DFT (PBEsol) gives kappa-Fe3AlC in Pm-3m (+1.5% uniaxial strain along [001], other dimensions held) a computed band gap of 0.00 eV. PW91 gives CdAs2 in I4122 ((001) in-plane biaxial strain of +1%) a volume of 27.0 Å³ per atom. DFT-LDA gives SnSSe in P3m1 (P3m1 order with 10% unlike pairs) (remark: doubtful: it includes the strain energy of another functional's geometry) an energy relative to the P3m1 order with 20% unlike pairs of -0.061 meV/atom. r2SCAN meta-GGA gives Bi2ScAlO6 in P4/mmm (remark: doubtful: it includes the strain energy of another functional's geometry) a formation energy of -2.22 eV per atom. PET-OMat-S (machine-learned potential) gives Na3Hg in Fm-3m a lowest optical phonon at the zone centre (negative if imaginary) of 56.49 cm⁻¹. DFT (PBEsol) predicts that CsInNb2O7 in P4/mmm has a formation energy of -2.21 eV per atom. DFT (PBEsol) gives Ba2TiRuO6 in P4/mmm ((001) in-plane biaxial strain of -1.5%) a volume of 12.3 Å³ per atom. DFT (PBE) predicts that ordered Cd0.5Zn0.5SnO3 in R3 (R3-type order, 77% pairs of dissimilar atoms) has a formation energy of -1.43 eV per atom. r2SCAN meta-GGA predicts that Co2NCl in P3m1 (on the lattice of Co2NBr) has a computed band gap of 0.00 eV. DFT (PBE) gives ordered Ta0.5Nb0.5C in R-3m (at 5 GPa) a density of 11.19 g/cm³, a mean distance to the nearest neighbour of 2.223 Å and a shortest distance from Nb to another atom of 2.235 Å. HSE06@PBE predicts that ordered GaP0.5As0.5 in P3m1 ((10-10) in-plane biaxial strain of -3%) has a computed band gap of 1.26 eV. Experimentally, unstrained GaP0.5As0.5 (alloy, F-43m) has a band gap of 2.0 eV (300 K). PBE+U predicts that Ba2CaV2O8 in R-3m has a largest spin moment on one atom of 0.000 μB. DFT (PBE) gives ordered Na0.75Li0.25I in P-43m (remark: without LO-TO splitting) a highest zone-center phonon frequency of 252 cm⁻¹. DFT (PBEsol) predicts that Si-II ((001) in-plane biaxial strain of -1%) has a strain normal to the (001) plane of 0.614 %. revPBE gives a freestanding sheet of SnPtSe4 (in-plane εxx = εyy = +2%) an electron affinity of 4.49 eV. r2SCAN meta-GGA predicts that Ba2FeTaO6 in P4/mmm (uniaxial strain ε = -1.5% along [110]) (remark: not the ground state) has a mean transverse strain of 0.464 %.